First-principles data

MgZn2Sb2 [P-3m1] | TM | E_form -0.08 eV/atom
BaLaTi2O6 [P4/mmm] | LDA (remark: doubtful: it includes the strain energy of another functional's geometry) | E_form -3.58 eV/atom
W3Zn2CdIn6 [Fmmm] | vdW-DF3-opt2 | E_form 0.46 eV/atom
BaSrPt2Ga2Sn4 [Amm2] | rVV10 (remark: doubtful: it includes the strain energy of another functional's geometry) | E_form -0.64 eV/atom
Na2YLiI5Br [P1] | TM (remark: doubtful: it includes the strain energy of another functional's geometry) | E_form -1.60 eV/atom
Hg4SnPb3S4 [P3m1] | PET-OMAD-S (machine-learned potential) | E_form -0.25 eV/atom
Ag2Ni3As [R-3m] | SCAN (remark: doubtful: it includes the strain energy of another functional's geometry) | E_form -0.02 eV/atom
AuAlSnS4 [I-4] | SevenNet-l3i5 (machine-learned potential) | E_form -0.48 eV/atom
Ta2TiMo9 [Immm] | r2SCAN | E_form -0.12 eV/atom
W2STeSe2 [Cm] | optB88-vdW | E_form -0.51 eV/atom
PdPtAuCu2 [Cm] | PET-OMat-S (machine-learned potential) | E_form -0.09 eV/atom
RuAuF6 [R-3] | PBEsol (remark: not the ground state) | E_form -1.36 eV/atom
ZnAsI [Cmcm] | HSE06+D3(BJ) | E_form -0.54 eV/atom
BaPtZn2Si [I4mm] | PBEsol | E_form -0.50 eV/atom
CaRe2O8 [P-3m1] | r2SCAN+D3(BJ) | E_form -2.17 eV/atom
Ti3WAu2 [P4/mmm] | vdW-DF-cx (remark: doubtful: it includes the strain energy of another functional's geometry) | E_form -0.31 eV/atom
Rb4HClBr2 [P2/m] | r2SCAN+D4 | E_form -1.67 eV/atom
BaVAsO6 [P312] | PBEsol | E_form -2.20 eV/atom
stannite-type copper zinc silicon selenide | PET-OMAD-S (machine-learned potential) | E_form -0.39 eV/atom
YNi3Al2 [Cmmm] | HSE06 (remark: doubtful: it includes the strain energy of another functional's geometry) | E_form -0.60 eV/atom
WRe2S2Se4 [Cm] | r2SCAN+D3(BJ) | E_form -0.47 eV/atom
AgCuTl2Te4 [I-4] | r2SCAN | E_form -0.17 eV/atom
Ge3Si6C [Cm] | PBEsol | E_form 0.20 eV/atom
ScNiRhSi2 [I-4m2] | r2SCAN | E_form -0.93 eV/atom
Ti4NbWAl6 [C2/m] | r2SCAN-L | E_form -0.37 eV/atom
Cs3AuO [P63/mmc] | r2SCAN+D4 | E_form -0.85 eV/atom
YInSe3 [Pnma] | MACE-MPA-0 (machine-learned potential) | E_form -1.12 eV/atom
ZrNiCuAl [P63mc] | PET-OMat-S (machine-learned potential) | E_form -0.51 eV/atom
LaPdHgGa2 [I-4m2] | r2SCAN+SOC | E_form -0.68 eV/atom
Ag5Pd [R32] | AM05 (remark: doubtful: it includes the strain energy of another functional's geometry) | E_form -0.02 eV/atom
CoIrNi2Cu8 [I4/mmm] | PBEsol | E_form 0.07 eV/atom
antimony triselenide [P-3m1] | r2SCAN+rVV10 | E_form -0.27 eV/atom; vs measured: Sb2Se3 (Pnma): formation enthalpy = -128 kJ/mol (at 298.15 K, by direct synthesis calorimetry)